Task: estimate the a hybrid's calculation of manganese's light (HSE06 ΔSCF on r2SCAN+U's structure, scaled to measurement) result for Sn3HfAu7Mg8Na7Sb2O28 [#1].
Answer: Mn²⁺ emission energy 1.64 eV

Q: What does r²SCAN give for RuHf2Sb2 [#115]?
A: The calculated band gap Eg is 0.00 eV.